DFT results

formula & symmetry & theory & remark & result & measured \\
\hline
hcp Tm & P63/mmc & optB88-vdW & - & cell parameter a 3.527 Å; cell parameter along the c axis 5.466 Å & a = 3.538, c = 5.555 Å \\
ytterbium hexaboride & Pm-3m & r2SCAN+D4 & - & cell parameter a 4.098 Å & a = 4.13 Å (D2_1 (CaB6 type)) \\
BaPd(IO3)4 & P1 & optB88-vdW & - & cell parameter a 5.728 Å; lattice constant b 7.326 Å; cell parameter along the c axis 8.052 Å; lattice angle α 105.62 deg; beta 93.71 deg; lattice angle γ 112.69 deg & - \\
titanium tin carbide MAX phase & - & rVV10 & - & cell parameter a 3.195 Å; cell parameter along the c axis 13.814 Å & a = 3.163, c = 13.675 Å \\
DyVO4 & I41/amd & revPBE+D3 & - & cell parameter a 7.142 Å; cell parameter along the c axis 6.297 Å & a = 7.145, c = 6.31 Å (zircon type) \\
arsenous iodide & R-3 & rVV10 & it relaxed far from the starting structure & cell parameter a 7.221 Å; cell parameter along the c axis 20.156 Å & a = 7.19, c = 21.38 Å (DO5) \\
uranium diboride & P6/mmm & rev-vdW-DF2 & - & cell parameter a 3.076 Å; cell parameter along the c axis 4.019 Å & a = 3.14, c = 4 Å (AlB2 type) \\
C40 chromium disilicide & P6222 & r2SCANh & - & cell parameter a 4.347 Å; cell parameter along the c axis 6.288 Å & a = 4.45 Å (C40) \\
barium manganese arsenide & I4/mmm & rVV10 & - & cell parameter a 4.095 Å; cell parameter along the c axis 13.431 Å & a = 4.154, c = 13.415 Å (tetragonal ThCr2Si2-type, 10 K, neutron powder diffraction) \\
Na3Li(SO4)2·6H2O & R3c & PBE & - & cell parameter a 8.544 Å; cell parameter along the c axis 30.696 Å & a = 8.44, c = 30.19 Å \\
ytterbium & Fm-3m & BEEF-vdW & - & cell parameter a 5.281 Å & a = 5.46 Å (fcc, 298 K) \\
CsCl-type LaAg & Pm-3m & vdW-DF3-opt2 & - & cell parameter a 3.781 Å & a = 3.79 Å (CsCl type) \\
perovskite potassium zinc trifluoride & Pm-3m & r2SCAN & - & cell parameter a 4.049 Å & a = 4.05 Å \\
galaxite (manganese(II) aluminate) & - & r2SCAN+D3 & D3 may have made this false & cell parameter a 8.170 Å & a = 8.27 Å (galaxite (spinel)) \\
hcp holmium & P63/mmc & BLYP & - & cell parameter a 3.637 Å; cell parameter along the c axis 5.637 Å & a = 3.577, c = 5.616 Å (α, hcp) \\
sylvite (muriate of potash) & - & PBE0 & - & cell parameter a 6.340 Å & a = 6.294 Å (NaCl type, 298 K) \\